Relaxed structures from a DFT study of Co on Sc's site in Sc2O3 (Ia-3)

They can include metastable forms and reference structures, such as a clean host or a free molecule. Learned potentials proposed many of the starting structures, and made any amorphous part.

A periodic cell (CoO48Sc31, charge +1, atomic moments summing to 2.9 μB), relaxed in r2SCAN with forces of up to 0.10 eV/Å left:
80
Lattice="0 0 -9.8336 0 9.8336 0 9.8336 0 0" pbc="T T T"
Sc 2.452 2.806 -9.788
Sc 2.461 7.744 -9.802
O 8.604 8.655 -9.085
O 3.533 1.29 -8.903
O 6.32 3.627 -8.901
O 1.407 6.196 -8.902
O 9.027 1.282 -8.647
O 5.867 6.325 -8.563
O 6.252 0.94 -8.457
O 0.926 3.533 -8.536
O 8.547 5.928 -8.453
O 3.984 8.442 -8.546
O 3.622 3.965 -8.441
O 1.32 8.892 -8.421
Sc 4.939 2.462 -7.723
Sc 0.061 7.381 -7.736
Sc 2.814 0.008 -7.365
Sc 2.116 4.919 -7.364
Sc 7.036 4.933 -7.391
Sc 7.757 9.831 -7.395
Sc 0.036 2.455 -7.031
Sc 4.917 7.372 -7.029
O 1.296 0.938 -6.28
O 8.558 3.975 -6.336
O 3.627 5.857 -6.308
O 8.896 8.447 -6.259
O 6.217 8.902 -6.339
O 3.985 1.406 -6.198
O 5.863 3.534 -6.215
O 0.946 6.318 -6.204
O 8.44 1.288 -5.918
O 1.391 3.617 -5.855
O 6.311 6.205 -5.866
O 3.519 8.545 -5.85
Sc -0.001 -0.001 -4.918
Sc 4.916 0 -4.92
Sc 2.467 2.105 -4.895
Sc 7.366 2.807 -4.939
Sc 4.916 4.917 -4.92
Sc 9.832 4.916 -4.919
Sc 2.465 7.025 -4.901
Sc 7.364 7.728 -4.942
O 6.312 1.288 -3.989
O 3.522 3.628 -3.972
O 8.44 6.215 -3.984
O 1.393 8.543 -3.92
O 0.935 1.387 -3.579
O 8.884 3.515 -3.635
O 3.968 6.299 -3.623
O 5.844 8.427 -3.641
O 8.535 8.896 -3.558
O 3.615 0.931 -3.5
O 6.204 3.976 -3.531
O 1.273 5.859 -3.503
Sc 4.915 2.46 -2.808
Sc 9.793 7.379 -2.808
Sc 7.716 4.914 -2.475
Sc 7.016 9.825 -2.474
Sc 2.073 0.003 -2.444
Sc 2.794 4.899 -2.449
Sc 9.769 2.452 -2.103
Sc 4.894 7.372 -2.114
O 8.511 0.941 -1.419
O 1.284 3.905 -1.384
O 6.209 5.867 -1.399
O 3.579 8.892 -1.383
O 5.847 1.39 -1.292
O 3.964 3.509 -1.276
O 8.905 6.301 -1.303
O 0.805 8.55 -1.192
O 8.424 3.637 -0.937
O 3.51 6.205 -0.938
O 6.299 8.544 -0.935
O 1.226 1.177 -0.754
Sc 7.378 7.026 -0.051
Sc 4.915 -0.001 -0.003
Sc 7.371 2.089 -0.036
Sc 4.917 4.917 -0.002
Sc 9.831 4.917 -0.002
Co 9.832 9.833 -0.003

A periodic cell (CoO48Sc31, charge +1, atomic moments summing to 4.8 μB), relaxed in r2SCAN:
80
Lattice="0 0 -9.8336 0 9.8336 0 9.8336 0 0" pbc="T T T"
Sc 7.385 2.088 -9.824
Sc 2.458 2.81 -9.809
O 8.507 8.597 -9
O 3.538 1.295 -8.901
O 6.324 3.622 -8.899
O 1.391 6.235 -8.899
O 8.995 1.325 -8.598
O 5.858 6.322 -8.557
O 0.932 3.538 -8.543
O 3.938 8.444 -8.549
O 1.238 8.996 -8.51
O 6.233 0.935 -8.445
O 3.627 3.979 -8.439
O 8.547 5.894 -8.445
Sc 4.931 2.468 -7.724
Sc 0.012 7.387 -7.747
Sc 2.808 0.029 -7.374
Sc 2.11 4.93 -7.37
Sc 7.029 4.927 -7.379
Sc 7.742 9.821 -7.389
Sc 0.025 2.462 -7.026
Sc 4.904 7.375 -7.033
O 1.292 0.935 -6.296
O 8.552 3.975 -6.323
O 3.623 5.861 -6.308
O 6.208 8.896 -6.328
O 3.978 1.399 -6.207
O 5.861 3.528 -6.21
O 0.935 6.326 -6.214
O 8.896 8.443 -6.239
O 8.443 1.285 -5.896
O 1.397 3.627 -5.856
O 6.305 6.208 -5.864
O 3.511 8.555 -5.862
Sc -0.001 -0.001 -4.918
Sc 4.916 0 -4.919
Sc 2.466 2.112 -4.903
Sc 7.375 2.802 -4.93
Sc 4.916 4.917 -4.92
Sc 9.832 4.917 -4.919
Sc 2.457 7.03 -4.909
Sc 7.365 7.722 -4.935
O 6.321 1.278 -3.976
O 3.528 3.625 -3.974
O 8.434 6.206 -3.983
O 1.39 8.546 -3.942
O 0.934 1.391 -3.6
O 8.896 3.507 -3.625
O 3.971 6.304 -3.627
O 5.852 8.435 -3.631
O 3.623 0.937 -3.51
O 6.209 3.971 -3.53
O 1.279 5.859 -3.515
O 8.538 8.899 -3.542
Sc 4.928 2.457 -2.805
Sc 9.804 7.372 -2.813
Sc 2.088 0.013 -2.451
Sc 2.8 4.905 -2.46
Sc 7.723 4.903 -2.469
Sc 7.023 9.804 -2.464
Sc 9.818 2.446 -2.092
Sc 4.901 7.365 -2.114
O 1.284 3.938 -1.392
O 6.204 5.854 -1.401
O 3.597 8.898 -1.395
O 8.593 0.837 -1.329
O 5.893 1.388 -1.289
O 3.974 3.512 -1.282
O 8.899 6.296 -1.296
O 0.837 8.508 -1.241
O 8.44 3.598 -0.939
O 3.506 6.21 -0.94
O 6.293 8.538 -0.937
O 1.324 1.235 -0.838
Co -0.001 -0.001 -0.002
Sc 4.915 -0.001 -0.003
Sc 4.917 4.917 -0.002
Sc 9.831 4.917 -0.002
Sc 7.373 7.023 -0.03
Sc 2.447 7.744 -0.014

A periodic cell (CoO48Sc31, charge +3, atomic moments summing to 2.8 μB), relaxed in r2SCAN:
80
Lattice="0 0 -9.8336 0 9.8336 0 9.8336 0 0" pbc="T T T"
Sc 7.368 2.095 -9.819
Sc 2.471 2.813 -9.784
O 8.57 8.647 -9.088
O 3.544 1.296 -8.908
O 6.331 3.622 -8.896
O 1.395 6.249 -8.902
O 9.077 1.261 -8.647
O 5.856 6.329 -8.565
O 3.906 8.443 -8.554
O 1.187 9.073 -8.572
O 0.927 3.547 -8.538
O 6.25 0.932 -8.441
O 3.623 3.979 -8.434
O 8.548 5.929 -8.447
Sc 4.94 2.477 -7.716
Sc 0.017 7.369 -7.741
Sc 2.812 0.047 -7.365
Sc 2.12 4.943 -7.358
Sc 7.038 4.94 -7.374
Sc 7.737 9.816 -7.373
Sc 0.049 2.472 -7.021
Sc 4.894 7.372 -7.043
O 1.295 0.927 -6.291
O 8.56 3.976 -6.332
O 3.623 5.864 -6.305
O 8.899 8.437 -6.255
O 6.211 8.894 -6.334
O 3.977 1.399 -6.212
O 5.86 3.532 -6.212
O 0.936 6.333 -6.213
O 8.441 1.284 -5.93
O 1.4 3.625 -5.857
O 6.302 6.21 -5.864
O 3.503 8.561 -5.862
Sc 4.915 0 -4.92
Sc 9.833 0 -4.92
Sc 2.477 2.12 -4.896
Sc 7.37 2.794 -4.942
Sc 4.915 4.916 -4.919
Sc 9.832 4.916 -4.919
Sc 2.461 7.039 -4.896
Sc 7.355 7.713 -4.944
O 6.327 1.273 -3.977
O 3.528 3.624 -3.975
O 8.431 6.208 -3.98
O 1.389 8.55 -3.908
O 0.933 1.395 -3.584
O 8.896 3.5 -3.624
O 3.971 6.301 -3.627
O 5.855 8.434 -3.627
O 3.621 0.94 -3.504
O 6.208 3.968 -3.533
O 1.271 5.856 -3.507
O 8.537 8.906 -3.548
Sc 4.936 2.461 -2.796
Sc 9.783 7.36 -2.816
Sc 2.095 0.016 -2.465
Sc 2.793 4.894 -2.464
Sc 7.711 4.889 -2.48
Sc 7.019 9.786 -2.475
Sc 9.815 2.463 -2.098
Sc 4.89 7.356 -2.124
O 1.283 3.904 -1.392
O 6.208 5.854 -1.404
O 3.583 8.902 -1.396
O 8.644 0.76 -1.266
O 5.925 1.39 -1.286
O 3.974 3.503 -1.273
O 8.903 6.285 -1.3
O 0.754 8.573 -1.191
O 8.436 3.583 -0.936
O 3.501 6.212 -0.942
O 6.287 8.537 -0.931
O 1.262 1.186 -0.75
Sc 7.36 7.02 -0.054
Co 0 0.001 -0.002
Sc 4.916 0 -0.002
Sc 4.915 4.916 -0.003
Sc 9.832 4.916 -0.002
Sc 2.462 7.738 -0.02

A periodic cell (CoO48Sc31, atomic moments summing to 2 μB), relaxed in r2SCAN with forces of up to 0.23 eV/Å left:
80
Lattice="0 0 -9.8336 0 9.8336 0 9.8336 0 0" pbc="T T T"
Sc 4.899 0.03 -9.805
Sc 7.373 7.042 -9.83
Sc 2.471 7.758 -9.808
O 3.524 1.32 -8.947
O 6.304 3.639 -8.9
O 1.391 6.234 -8.888
O 8.487 8.555 -8.899
O 8.895 1.407 -8.553
O 0.929 3.54 -8.553
O 5.827 6.346 -8.55
O 3.914 8.544 -8.459
O 6.218 0.941 -8.439
O 3.621 3.994 -8.443
O 8.537 5.867 -8.428
O 1.357 8.963 -8.371
Sc 4.888 2.432 -7.744
Sc 0.012 7.375 -7.708
Sc 2.107 4.919 -7.376
Sc 7.01 4.921 -7.377
Co 2.709 9.823 -7.379
Sc 7.737 9.83 -7.378
Sc 0.013 2.457 -7.048
Sc 4.887 7.403 -7.009
O 1.362 0.864 -6.389
O 3.924 1.292 -6.291
O 8.538 3.969 -6.329
O 3.621 5.845 -6.309
O 6.218 8.89 -6.316
O 5.829 3.494 -6.207
O 0.928 6.298 -6.2
O 8.895 8.423 -6.202
O 8.486 1.278 -5.86
O 1.392 3.599 -5.866
O 6.302 6.198 -5.853
O 3.522 8.515 -5.81
Sc 2.475 2.074 -4.954
Sc 4.9 9.807 -4.95
Sc 7.374 2.793 -4.93
Sc 4.911 4.907 -4.921
Sc 9.832 4.904 -4.917
Sc 2.461 7.019 -4.913
Sc 7.371 7.715 -4.913
Sc 0.018 9.796 -4.924
O 6.31 1.281 -3.996
O 3.517 3.61 -3.998
O 8.442 6.199 -3.976
O 1.396 8.533 -3.954
O 0.942 1.388 -3.669
O 8.891 3.513 -3.64
O 3.982 6.299 -3.621
O 5.858 8.435 -3.626
O 3.634 0.932 -3.541
O 6.206 3.971 -3.529
O 1.28 5.841 -3.519
O 8.554 8.897 -3.527
Sc 4.918 2.453 -2.817
Sc 0.004 7.37 -2.793
Sc 2.119 0.004 -2.461
Sc 7.022 0.002 -2.46
Sc 2.81 4.913 -2.461
Sc 7.715 4.914 -2.462
Sc 0.002 2.463 -2.127
Sc 4.917 7.381 -2.104
O 8.553 0.94 -1.393
O 1.28 3.988 -1.403
O 6.205 5.859 -1.393
O 3.633 8.905 -1.376
O 5.857 1.404 -1.292
O 3.981 3.532 -1.299
O 8.888 6.316 -1.284
O 0.941 8.449 -1.255
O 1.396 1.302 -0.965
O 8.441 3.633 -0.945
O 3.516 6.223 -0.926
O 6.31 8.555 -0.926
Sc 0.017 0.037 0
Sc 7.37 2.12 -0.004
Sc 2.461 2.816 -0.003
Sc 4.91 4.926 0
Sc 9.831 4.928 -0.005

A periodic cell (CoO48Sc31, atomic moments summing to 3.9 μB), relaxed in r2SCAN:
80
Lattice="0 0 -9.8336 0 9.8336 0 9.8336 0 0" pbc="T T T"
Sc 0.015 0.021 -9.828
Sc 4.901 0.008 -9.816
Sc 2.454 2.798 -9.827
Sc 7.376 7.033 -9.83
Sc 2.473 7.748 -9.811
O 3.481 1.258 -8.852
O 6.305 3.63 -8.898
O 1.395 6.225 -8.889
O 8.466 8.553 -8.896
O 0.935 3.531 -8.552
O 8.894 1.399 -8.549
O 5.845 6.323 -8.546
O 3.971 8.471 -8.524
O 6.206 0.942 -8.442
O 3.624 3.973 -8.443
O 8.544 5.864 -8.434
O 1.329 8.943 -8.39
Sc 4.9 2.444 -7.725
Sc 0.011 7.38 -7.717
Co 2.772 -0.001 -7.378
Sc 7.728 0 -7.378
Sc 2.107 4.916 -7.378
Sc 7.019 4.916 -7.378
Sc 0.01 2.454 -7.039
Sc 4.899 7.39 -7.027
O 1.327 0.894 -6.362
O 8.543 3.97 -6.318
O 3.623 5.86 -6.314
O 6.206 8.891 -6.314
O 3.969 1.36 -6.23
O 5.845 3.511 -6.207
O 0.935 6.303 -6.204
O 8.893 8.435 -6.207
O 8.466 1.282 -5.859
O 1.395 3.609 -5.866
O 6.307 6.202 -5.857
O 3.48 8.578 -5.904
Sc 2.471 2.086 -4.943
Sc 7.375 2.8 -4.925
Sc 0 4.909 -4.919
Sc 4.913 4.915 -4.921
Sc 2.455 7.035 -4.93
Sc 7.372 7.721 -4.916
Sc 0.017 9.813 -4.927
Sc 4.902 9.825 -4.939
O 6.306 1.282 -3.99
O 3.519 3.621 -3.987
O 8.443 6.203 -3.979
O 1.399 8.538 -3.967
O 0.941 1.39 -3.654
O 8.89 3.519 -3.634
O 3.974 6.316 -3.634
O 5.85 8.438 -3.632
O 3.628 0.932 -3.533
O 6.205 3.975 -3.527
O 1.289 5.855 -3.53
O 8.548 8.894 -3.526
Sc 4.914 2.454 -2.815
Sc 0.001 7.375 -2.801
Sc 2.11 0.001 -2.462
Sc 7.021 0 -2.461
Sc 2.807 4.916 -2.461
Sc 7.722 4.918 -2.46
Sc 0.001 2.46 -2.121
Sc 4.913 7.38 -2.106
O 8.549 0.941 -1.396
O 1.288 3.98 -1.393
O 6.204 5.859 -1.394
O 3.627 8.902 -1.388
O 5.85 1.397 -1.289
O 3.973 3.518 -1.288
O 8.892 6.315 -1.287
O 0.941 8.443 -1.266
O 1.397 1.294 -0.955
O 8.443 3.631 -0.944
O 3.517 6.214 -0.935
O 6.306 8.551 -0.931
Sc 7.372 2.113 -0.005
Sc -0.001 4.925 -0.001
Sc 4.914 4.92 0

A periodic cell (CoO48Sc31, charge +2, atomic moments summing to 1.9 μB), relaxed in r2SCAN with forces of up to 0.15 eV/Å left:
80
Lattice="0 0 -9.8336 0 9.8336 0 9.8336 0 0" pbc="T T T"
Sc 7.387 7.042 -9.83
Sc 2.476 7.74 -9.825
O 6.306 3.641 -8.89
O 1.39 6.246 -8.879
O 8.517 8.56 -8.892
O 3.3 1.186 -8.716
O 8.89 1.403 -8.551
O 0.918 3.558 -8.559
O 5.817 6.353 -8.554
O 3.964 8.576 -8.462
O 6.187 0.954 -8.447
O 3.618 3.928 -8.44
O 8.533 5.88 -8.423
O 1.456 8.974 -8.335
Sc 4.928 2.465 -7.715
Sc 0.007 7.361 -7.699
Co 2.82 0.003 -7.375
Sc 7.733 0 -7.378
Sc 2.106 4.916 -7.379
Sc 7.024 4.916 -7.379
Sc 0.004 2.473 -7.059
Sc 4.924 7.371 -7.038
O 1.455 0.865 -6.415
O 3.964 1.26 -6.29
O 8.532 3.953 -6.33
O 3.617 5.903 -6.316
O 6.186 8.88 -6.309
O 5.816 3.482 -6.199
O 0.918 6.274 -6.198
O 8.889 8.43 -6.205
O 3.299 8.648 -6.036
O 8.517 1.273 -5.864
O 1.39 3.588 -5.876
O 6.306 6.192 -5.866
Sc 2.475 2.096 -4.926
Sc 7.386 2.79 -4.925
Sc 4.913 4.926 -4.912
Sc 9.817 4.89 -4.915
Sc 2.398 6.998 -4.912
Sc 7.381 7.702 -4.915
Sc 0.017 9.784 -4.917
Sc 4.949 9.827 -4.91
O 6.307 1.267 -4.008
O 3.523 3.623 -3.991
O 8.446 6.198 -3.972
O 1.42 8.531 -3.959
O 0.958 1.387 -3.68
O 3.643 0.925 -3.556
O 8.883 3.507 -3.637
O 3.957 6.33 -3.641
O 5.854 8.435 -3.63
O 6.202 3.969 -3.535
O 1.28 5.845 -3.53
O 8.564 8.897 -3.531
Sc 4.916 2.464 -2.814
Sc 9.832 7.368 -2.785
Sc 2.126 0 -2.463
Sc 2.805 4.916 -2.461
Sc 7.711 4.918 -2.46
Sc 7.039 9.833 -2.461
Sc 9.832 2.466 -2.138
Sc 4.914 7.369 -2.108
O 8.565 0.937 -1.392
O 1.28 3.989 -1.391
O 6.201 5.865 -1.386
O 3.642 8.909 -1.364
O 5.854 1.4 -1.292
O 3.957 3.504 -1.28
O 8.884 6.327 -1.284
O 0.959 8.445 -1.241
O 1.42 1.299 -0.964
O 8.446 3.636 -0.951
O 3.521 6.213 -0.93
O 6.306 8.566 -0.913
Sc 0.017 0.048 -0.004
Sc 4.947 0.008 -0.011
Sc 7.382 2.132 -0.006
Sc 2.398 2.833 -0.012
Sc 4.913 4.91 -0.009
Sc 9.817 4.942 -0.006

A periodic cell (CoO48Sc31, charge +2, atomic moments summing to 3.8 μB), relaxed in r2SCAN with forces of up to 0.13 eV/Å left:
80
Lattice="0 0 -9.8336 0 9.8336 0 9.8336 0 0" pbc="T T T"
Sc 4.938 0.021 -9.832
Sc 7.38 7.045 -9.833
O 6.303 3.641 -8.897
O 1.384 6.268 -8.87
O 8.525 8.557 -8.889
O 3.436 1.241 -8.828
O 8.899 1.404 -8.557
O 0.925 3.56 -8.562
O 5.819 6.358 -8.552
O 3.922 8.554 -8.456
O 6.207 0.95 -8.442
O 3.62 3.957 -8.448
O 8.528 5.868 -8.42
O 1.435 9.018 -8.33
Sc 4.918 2.463 -7.746
Sc 9.809 7.332 -7.689
Co 2.755 0.015 -7.374
Sc 7.739 0 -7.377
Sc 2.111 4.916 -7.378
Sc 7.006 4.917 -7.378
Sc 9.808 2.503 -7.067
Sc 4.913 7.374 -7.013
O 1.425 0.829 -6.415
O 3.907 1.272 -6.31
O 8.525 3.964 -6.329
O 3.619 5.874 -6.31
O 6.205 8.884 -6.313
O 5.814 3.472 -6.201
O 0.924 6.273 -6.195
O 8.898 8.43 -6.198
O 8.522 1.277 -5.865
O 1.383 3.569 -5.883
O 6.303 6.189 -5.858
O 3.434 8.593 -5.931
Sc 2.476 2.105 -4.91
Sc 7.377 2.786 -4.922
Sc 4.911 4.915 -4.916
Sc 9.822 4.895 -4.907
Sc 2.427 7.007 -4.912
Sc 7.377 7.701 -4.916
Sc 4.935 9.807 -4.923
Sc 9.823 9.78 -4.882
O 6.308 1.268 -4.005
O 3.516 3.616 -3.991
O 8.447 6.198 -3.973
O 1.409 8.53 -3.955
O 0.955 1.387 -3.679
O 3.643 0.928 -3.556
O 8.881 3.509 -3.64
O 3.968 6.316 -3.633
O 5.853 8.434 -3.632
O 6.203 3.967 -3.533
O 1.284 5.844 -3.526
O 8.555 8.888 -3.519
Sc 4.92 2.459 -2.813
Sc 0.003 7.36 -2.781
Sc 7.025 -0.001 -2.461
Sc 2.809 4.917 -2.461
Sc 7.712 4.918 -2.46
Sc 2.13 9.832 -2.461
Sc 0.002 2.476 -2.139
Sc 4.918 7.373 -2.109
O 8.557 0.945 -1.403
O 1.284 3.991 -1.395
O 6.202 5.866 -1.388
O 3.643 8.905 -1.368
O 5.855 1.4 -1.29
O 3.967 3.519 -1.289
O 8.884 6.324 -1.28
O 0.957 8.447 -1.237
O 1.408 1.302 -0.967
O 8.448 3.636 -0.948
O 3.515 6.219 -0.93
O 6.312 8.562 -0.919
Sc 9.825 0.054 -0.038
Sc 7.378 2.13 -0.008
Sc 2.428 2.826 -0.014
Sc 4.912 4.921 -0.007
Sc 9.823 4.94 -0.013
Sc 2.485 7.733 -0.002

A periodic cell (CoO48Sc31, charge +4), relaxed in r2SCAN with forces of up to 0.18 eV/Å left:
80
Lattice="0 0 -9.8336 0 9.8336 0 9.8336 0 0" pbc="T T T"
Sc 7.383 7.053 -9.832
O 6.299 3.647 -8.896
O 8.566 8.553 -8.864
O 3.421 1.211 -8.814
O 1.38 6.363 -8.825
O 8.869 1.417 -8.588
O 0.926 3.6 -8.583
O 5.801 6.375 -8.551
O 3.622 3.967 -8.455
O 6.191 0.951 -8.446
O 8.512 5.848 -8.425
O 3.875 8.569 -8.441
O 1.33 9.306 -7.875
Sc 4.917 2.483 -7.76
Sc 9.744 7.268 -7.628
Co 3.088 0.004 -7.378
Sc 7.733 0 -7.376
Sc 2.118 4.916 -7.378
Sc 6.993 4.918 -7.377
Sc 9.742 2.566 -7.124
Sc 4.914 7.353 -6.991
O 1.333 0.519 -6.872
O 3.872 1.27 -6.313
O 8.512 3.986 -6.326
O 3.621 5.865 -6.299
O 6.193 8.881 -6.307
O 5.801 3.46 -6.2
O 0.925 6.231 -6.171
O 8.868 8.418 -6.164
O 8.569 1.28 -5.885
O 1.379 3.47 -5.927
O 6.299 6.185 -5.859
O 3.42 8.623 -5.942
Sc 7.381 2.778 -4.919
Sc 0 4.875 -4.888
Sc 4.922 4.924 -4.907
Sc 2.431 7.01 -4.917
Sc 7.371 7.676 -4.899
Sc 4.943 9.791 -4.885
Sc 2.523 2.164 -4.84
Sc 9.779 9.749 -4.837
O 6.324 1.258 -4.008
O 3.519 3.628 -3.973
O 8.468 6.186 -3.968
O 1.407 8.53 -3.942
O 0.985 1.384 -3.727
O 8.885 3.495 -3.642
O 3.971 6.319 -3.638
O 5.861 8.433 -3.629
O 3.666 0.946 -3.533
O 6.213 3.965 -3.534
O 1.294 5.839 -3.518
O 8.56 8.873 -3.493
Sc 4.943 2.47 -2.793
Sc 0.015 7.342 -2.765
Sc 2.814 4.918 -2.461
Sc 7.715 4.919 -2.458
Sc 2.153 9.829 -2.459
Sc 7.031 9.83 -2.46
Sc 0.015 2.491 -2.152
Sc 4.944 7.364 -2.127
O 8.562 0.959 -1.426
O 1.295 3.993 -1.401
O 6.212 5.869 -1.385
O 3.666 8.886 -1.383
O 5.864 1.399 -1.292
O 3.97 3.515 -1.283
O 8.886 6.337 -1.275
O 0.985 8.449 -1.186
O 1.409 1.3 -0.973
O 8.467 3.647 -0.951
O 3.519 6.207 -0.946
O 6.323 8.571 -0.911
Sc 9.779 0.079 -0.076
Sc 2.524 7.67 -0.074
Sc 4.946 0.038 -0.033
Sc 7.373 2.156 -0.017
Sc 2.429 2.826 -0.005
Sc 4.925 4.913 -0.013
Sc 9.832 4.96 -0.029

A periodic cell (CoO48Sc31, charge +4, atomic moments summing to 3.7 μB), relaxed in r2SCAN:
80
Lattice="0 0 -9.8336 0 9.8336 0 9.8336 0 0" pbc="T T T"
Sc 7.392 7.054 -9.827
Sc 2.469 7.735 -9.827
O 6.312 3.648 -8.892
O 1.392 6.253 -8.872
O 8.517 8.566 -8.884
O 3.273 1.17 -8.702
O 8.881 1.405 -8.559
O 0.92 3.559 -8.561
O 5.812 6.367 -8.559
O 6.171 0.956 -8.442
O 3.624 3.923 -8.439
O 8.531 5.881 -8.425
O 3.926 8.602 -8.426
O 1.437 8.983 -8.324
Sc 4.942 2.483 -7.715
Sc 9.832 7.355 -7.682
Co 2.828 0.008 -7.37
Sc 2.113 4.918 -7.38
Sc 7.035 4.92 -7.378
Sc 7.721 9.829 -7.375
Sc 9.827 2.483 -7.072
Sc 4.943 7.352 -7.039
O 1.44 0.85 -6.446
O 3.938 1.238 -6.318
O 8.536 3.956 -6.328
O 3.624 5.912 -6.32
O 6.169 8.879 -6.311
O 5.819 3.471 -6.197
O 0.92 6.265 -6.194
O 8.877 8.428 -6.197
O 3.261 8.671 -6.048
O 8.519 1.271 -5.871
O 1.397 3.573 -5.883
O 6.31 6.186 -5.866
Sc 2.476 2.095 -4.925
Sc 7.389 2.779 -4.934
Sc 4.915 4.925 -4.913
Sc 9.82 4.889 -4.918
Sc 2.396 6.981 -4.907
Sc 7.38 7.694 -4.916
Sc 0.005 9.78 -4.914
Sc 4.971 9.83 -4.891
O 6.314 1.263 -4.004
O 3.517 3.62 -3.998
O 8.443 6.196 -3.969
O 1.437 8.536 -3.972
O 0.963 1.387 -3.683
O 3.65 0.928 -3.563
O 8.876 3.499 -3.636
O 3.96 6.327 -3.644
O 5.859 8.436 -3.632
O 6.198 3.966 -3.531
O 1.282 5.845 -3.528
O 8.574 8.889 -3.52
Sc 4.914 2.464 -2.808
Sc 0.007 7.359 -2.774
Sc 2.805 4.923 -2.462
Sc 7.703 4.924 -2.458
Sc 2.145 9.829 -2.459
Sc 7.049 9.828 -2.459
Sc 0.013 2.468 -2.15
Sc 4.911 7.368 -2.112
O 8.575 0.948 -1.401
O 1.284 3.985 -1.39
O 6.201 5.869 -1.389
O 3.647 8.907 -1.356
O 5.857 1.398 -1.289
O 3.962 3.506 -1.282
O 8.882 6.331 -1.281
O 0.959 8.448 -1.243
O 1.438 1.294 -0.955
O 8.443 3.638 -0.952
O 3.518 6.215 -0.931
O 6.309 8.571 -0.916
Sc 0.017 0.044 -0.002
Sc 4.96 0.002 -0.026
Sc 7.378 2.138 -0.006
Sc 2.4 2.844 -0.016
Sc 4.911 4.921 -0.013
Sc 9.824 4.953 -0.001

A periodic cell (CoO48Sc31, charge -2, atomic moments summing to 2.1 μB), relaxed in r2SCAN with forces of up to 0.16 eV/Å left:
80
Lattice="0 0 -9.8336 0 9.8336 0 9.8336 0 0" pbc="T T T"
Sc 4.883 0.002 -9.782
Sc 4.91 4.934 -9.826
Sc 7.372 7.029 -9.829
Sc 2.471 7.763 -9.799
O 3.655 1.417 -9.092
O 6.303 3.63 -8.908
O 1.399 6.209 -8.902
O 8.421 8.55 -8.902
O 8.892 1.405 -8.557
O 0.93 3.53 -8.555
O 4.001 8.391 -8.56
O 5.868 6.31 -8.54
O 1.233 8.903 -8.488
O 6.224 0.934 -8.433
O 3.615 4.015 -8.445
O 8.55 5.855 -8.447
Sc 4.867 2.409 -7.742
Sc 0.037 7.411 -7.722
Sc 7.733 0.004 -7.381
Sc 2.092 4.914 -7.383
Sc 7.021 4.919 -7.382
Co 2.509 9.355 -7.078
Sc 0.02 2.434 -7.029
Sc 4.892 7.418 -7.02
O 1.265 0.963 -6.314
O 8.547 3.978 -6.314
O 3.61 5.852 -6.325
O 6.224 8.907 -6.321
O 4.04 1.462 -6.154
O 5.867 3.547 -6.22
O 0.893 6.263 -6.21
O 8.88 8.43 -6.208
O 8.431 1.287 -5.863
O 1.399 3.625 -5.857
O 6.308 6.215 -5.855
O 3.643 8.487 -5.678
Sc 4.927 0.045 -4.954
Sc 2.481 2.078 -4.969
Sc 2.435 7.044 -4.963
Sc 0.057 9.814 -4.969
Sc 7.369 2.813 -4.937
Sc 4.905 4.921 -4.936
Sc 9.832 4.902 -4.919
Sc 7.369 7.734 -4.915
O 6.333 1.308 -3.966
O 3.518 3.634 -3.991
O 8.431 6.2 -3.978
O 1.394 8.54 -3.949
O 0.943 1.386 -3.633
O 8.883 3.516 -3.63
O 3.982 6.306 -3.631
O 5.873 8.45 -3.627
O 3.636 0.95 -3.51
O 6.202 3.991 -3.531
O 1.279 5.861 -3.533
O 8.551 8.892 -3.528
Sc 4.918 2.462 -2.807
Sc 9.831 7.387 -2.811
Sc 2.111 0.009 -2.459
Sc 7.026 0.001 -2.46
Sc 2.812 4.934 -2.478
Sc 7.719 4.92 -2.461
Sc 0.004 2.453 -2.119
Sc 4.911 7.394 -2.119
O 8.546 0.949 -1.405
O 1.282 3.993 -1.417
O 6.202 5.86 -1.399
O 3.625 8.899 -1.397
O 5.875 1.399 -1.299
O 3.988 3.569 -1.315
O 8.893 6.315 -1.292
O 0.932 8.448 -1.296
O 1.383 1.3 -0.953
O 6.319 8.541 -0.95
O 8.436 3.634 -0.945
O 3.516 6.223 -0.943
Sc 0.008 0.007 0.001
Sc 7.362 2.11 -0.005
Sc 2.476 2.817 -0.013
Sc -0.001 4.923 0
